ordered SrZr0.5Ti0.5O3 in P4/mmm, tetragonal / PBE / cell volume per atom: 13.5 Å³/atom
zinc blende Si0.5Ge0.5 / r²SCAN / cell volume per atom: 21.5 Å³/atom
1T-SnSe2 in P-3m1, trigonal, at p = 4 GPa / PBE+D3(BJ) / cell volume per atom: 23.3 Å³/atom [experiment: SnSe2 (P-3m1) at ambient pressure: volume 25.64 Å³/atom (diffraction)]
ordered Hf0.25Ti0.75Si0.5Ge0.5 in Pm, monoclinic / PBE / cell volume per atom: 16.2 Å³/atom
high quartz (SiO2), biaxially strained by +1.5% in the (10-10) plane / PBEsol / cell volume per atom: 14.0 Å³/atom [experiment: unstrained SiO2 (P6222): volume 13.23 Å³/atom (diffraction)]
δ-HAlO2 in Pnnm, orthorhombic / PBEsol+D3(BJ) / cell volume per atom: 6.9 Å³/atom [experiment: HAlO2 (Pnma): volume 7.37 Å³/atom (diffraction)]
Mo4SSe7 in Cm, -0.8% uniaxial strain along [010] / GFN1-xTB (tight binding) (remark: doubtful: it relaxed to a cell whose proportions differ from the given one's by over 8%) / cell volume per atom: 19.9 Å³/atom
SnSiC2 in R3m / PET-OMAD-S (machine-learned potential) / cell volume per atom: 13.5 Å³/atom
KCuMoN2 in P-4m2, tetragonal / PET-OMat-S (machine-learned potential) / cell volume per atom: 16.6 Å³/atom
Fe3Co2Pd in P4/mmm, tetragonal / PBE / cell volume per atom: 12.4 Å³/atom
In4BAlAs5P in Cm, monoclinic / PBE / cell volume per atom: 25.1 Å³/atom
Li2ZrWO6 in R3, rhombohedral / PET-OMat-S+D3(BJ) (machine-learned potential) / cell volume per atom: 10.8 Å³/atom
Cr3SiO8 in Pmmm, orthorhombic / PET-OMat-S (machine-learned potential) / cell volume per atom: 9.5 Å³/atom
YScInN3 in P3m1, trigonal / LAK / cell volume per atom: 13.2 Å³/atom
Ca3InNiO6 in R-3c, rhombohedral / PBE+U / cell volume per atom: 12.4 Å³/atom
ordered Cd0.5Zn0.5S0.5Se0.5 in Pmm2, orthorhombic, -0.8% uniaxial strain parallel to [001] / PBE / cell volume per atom: 24.7 Å³/atom
RuBiO3 in Pm-3m / LDA / cell volume per atom: 12.0 Å³/atom
B1 AlN, biaxially strained by +2% in the (111) plane / MACE-MPA-0 (machine-learned potential) / cell volume per atom: 8.6 Å³/atom [experiment: unstrained AlN (P63mc): volume 10.43 Å³/atom (diffraction)]
V2Si in P63/mmc, hexagonal / PBEsol / cell volume per atom: 12.7 Å³/atom
CaMn2PAs in P3m1, trigonal / PBEsol / cell volume per atom: 18.2 Å³/atom
ordered InP0.25As0.75 in R3m, rhombohedral, biaxially strained by +3% in the (0001) plane / PBEsol / cell volume per atom: 28.7 Å³/atom
SnMgO2 in P21/m, monoclinic, biaxially strained by -0.5% in the (001) plane / PBEsol / cell volume per atom: 15.8 Å³/atom
NbSiC2 in P3m1, trigonal / PET-OMAD-S (machine-learned potential) / cell volume per atom: 12.2 Å³/atom
TiN, biaxially strained by +1% in the (110) plane / PBE / cell volume per atom: 9.8 Å³/atom [experiment: unstrained TiN (Fm-3m): volume 9.49 Å³/atom (diffraction)]